Computed values

| crystal | symmetry | case | method | remark | work function [eV] | measured |
|---|---|---|---|---|---|---|
| ThCr2Si2-type BaRh2As2 | I4/mmm | (101) surface, 7.7 Å film | GGA-PBEsol | - | 3.8 | - |
| HfGeSe3S | - | sheet | r2SCAN+rVV10 | - | 6.2 | - |
| (11-20) α-titanium surface | P6_3/mmc | 5.9-Å-thick slab | GGA-PBEsol | - | 2.5 | Ti (P63/mmc): work function 4.33 eV |
| MoSe2 | - | P substituting for Se in a sheet, 1 in 24 | GGA-PBEsol | doubtful | 5.4 | - |